At the GGA-PBEsol level, GeSi2 (P-3m1) (at 2 GPa) shows an average volume per atom of 20.4 Å3/atom.

According to rSCAN, CNNbTi (R3m, no. 160) (pressurized to 7.5 GPa) has a N(E) within ~0.2 eV of E_F of 0.328 states/eV per atom and a mean magnitude of the group velocity on the Fermi surface of 6.628 10⁵ m/s.

According to r²SCAN+D4, Cd2CsGaSe4 (I-42m, no. 121) (remark: doubtful: it includes the strain energy of another functional's geometry) has an E_f of -0.82 eV atom⁻¹.

At the r²SCAN level, BaCl2H (P2/m, no. 10) shows a calculated band gap of 6.07 eV.

According to r²SCAN+D3(BJ), 6H-SiC (P63mc) (+3% biaxial strain in the (11-20) plane) (remark: without LO-TO splitting) has a highest phonon wavenumber at q = 0 (without LO–TO splitting) of 899 1/cm. Measurements on unstrained SiC (3C (zinc blende), F-43m) find a highest zone-centre phonon of 797.5 cm⁻¹ (292 K, FTIR reflectance).

At the SCAN+rVV10 level, LiPtTi4 (P4/mmm, no. 123) shows a N(E) within ~0.2 eV of E_F of 0.550 states/eV per atom.

At the r²SCAN level, SeSn2Te (R-3m, no. 166) shows an E_f of -0.33 eV atom⁻¹.

According to r²SCAN, SrAl2O4 (C2) (+1.5% biaxial strain in the (010) plane, other dimensions held) has a frequency of the lowest Γ-point optical mode (negative values denote imaginary frequencies) of 68.60 1/cm, a mean electronic dielectric constant ε_∞ of 2.732 and a directionally averaged long-wavelength refractive index of 1.653. As measured, unstrained SrAl2O4 (P21) has a refractive index of 1.663 (at 589 nm, greatest principal value).

According to WC, Au2BiCl6Li (R-3, no. 148) has a calculated band gap of 2.15 eV.

According to PBEsol on HSE06 bands with spin–orbit coupling, In2AlN3 (I-4m2) (-0.75% biaxial strain in the (001) plane) has an electron mobility (directional average, 300 K) of 1543 cm2/V·s, a mean μ_e in the strained plane at room temperature of 1625 cm2/V·s, an electron mobility μ_e normal to the strain plane at room temperature of 1380 cm2/V·s, a hole mobility at room temperature averaged over x, y and z of 77.32 cm2/V·s, a mean μ_p within the strained plane at room temperature of 79.68 cm2/V·s and a p-type carrier mobility at room temperature, perpendicular to the plane of applied strain of 72.62 cm2/V·s.

According to r²SCAN+D3(BJ), In2Ga2TeSeS2 (Cm) has an average volume per atom of 27.4 Å3/atom.

At the GGA-PBEsol level, 15R-SZn (ε_[11-20] = +2.4%, uniaxial) shows an average volume per atom of 19.4 Å3/atom. Measurements on unstrained SZn (15-layer polytype, R3m) find a volume of 19.85 Å³/atom (diffraction).

According to HSE, O4ScY (Cm, no. 8) (ε_biax = +2% in the (010) plane, all other strains zero) has a calculated lowest direct band-gap energy E_dir of 5.455 eV.

At the r²SCAN+rVV10 level, I6Pb2Zn (C2/m, no. 12) shows an E_f of -0.92 eV atom⁻¹.

According to HSE, HgZn3Se2Te2 (Pm) has a frequency of the lowest Γ-point optical mode (negative values denote imaginary frequencies) of 29.47 1/cm.

According to HSE, Al2AsP (Pmc21, no. 26) has a calculated lowest direct band-gap energy E_dir of 2.497 eV.

At the GGA-PBEsol level, AuSe2Y (R-3m, no. 166) shows an average volume per atom of 29.5 Å3/atom.

According to TASK, YScInGaN4 (Pm) has an orientationally averaged effective hole mass (harmonic average) of 1.132 mₑ.

According to GGA-PBEsol, C3Hf2W (P-3m1, no. 164) has an E_f of -0.68 eV atom⁻¹.

At the vdW-DF-cx level, zinc-blende CdS (F-43m) (-1% uniaxial strain along [001]) shows an average volume per atom of 24.9 Å3/atom. In experiments on unstrained CdS (F-43m), the volume is 24.81 Å³/atom (diffraction).

At the TM level, MnTaZr2 (Immm, no. 71) shows a N(E) within ~0.2 eV of E_F of 0.963 states/eV per atom and a mean magnitude of the group velocity on the Fermi surface of 3.482 10⁵ m/s.

At the r²SCAN+SOC level, HfN6Y4Zr (C2/m, no. 12) (-1.2% (001) biaxial strain) shows an average volume per atom of 13.3 Å3/atom.

According to GGA-PBEsol, Cd2Hg3S6Zn (Cm, no. 8) has an E_f of -0.44 eV atom⁻¹.

According to PET-MAD-S 1.6 (machine-learned potential), CaRaSe2 (R-3m, no. 166) has an average volume per atom of 32.8 Å3/atom.

At the mBEEF level, Al4CoCu2Ir (Cmm2, no. 35) shows an average volume per atom of 12.6 Å3/atom.

According to PET-OMAD-S (machine-learned potential), reidite (ZrSiO4) (I41/a) has an elastic stiffness c44 of 91.39 GPa, a highest zone-center phonon frequency of the computed cell of 866.8 1/cm, a Poisson's ratio (Voigt–Reuss–Hill average) of 0.303, a longitudinal sound velocity v_l (polycrystalline) of 8.530 km s⁻¹, an aggregate shear-wave velocity V_S of 4.536 km s⁻¹ and a Θ_D (elastic) of 705.7 K. Experimentally, ZrSiO4 (phase not stated) has a Poisson's ratio of 0.25 (298 K). Experimentally, ZrSiO4 (zircon, I41/amd) has a Debye temperature of 725 K (from elastic constants set iii). Experimentally, ZrSiO4 (zircon, metamict) has a longitudinal speed of sound of 8.308 km/s (single crystal, 298 K, metamict (radiation-damaged), Hill average from single-crystal elastic constants, ultrasonic pulse) and a transverse speed of sound of 4.479 km/s (single crystal, 298 K, metamict (radiation-damaged), Hill average from single-crystal elastic constants, ultrasonic pulse).

At the DFT-LDA level, CuPSiZr (P4/nmm, no. 129) shows an average volume per atom of 14.6 Å3/atom.

At the r²SCAN level, KCdF2Br (P4/mmm) shows an average volume per atom of 21.8 Å3/atom.

According to CHGNet 0.3.0 (machine-learned potential), F2Mn2OSr2Te2 (I4/mmm, no. 139) (ε_[110] = -1%, uniaxial) has a frequency of the lowest Γ-point optical mode (negative values denote imaginary frequencies) of 16.21 1/cm.

According to r²SCAN+D4, Mg2ZnO3 (Cc) (+1.2% biaxial strain in the (001) plane) has a calculated lowest direct band-gap energy E_dir of 2.922 eV.

At the PET-MAD-S 1.6 (machine-learned potential) level, GaLi2 (Cmcm, no. 63) (ε_[010] = -1%, uniaxial) (remark: without LO-TO splitting) shows a highest phonon wavenumber at q = 0 (without LO–TO splitting) of 415 1/cm.

According to PET-MAD-S 1.6 (machine-learned potential), GaIO6Ra (P312, no. 149) has an incompressibility of 91 GPa.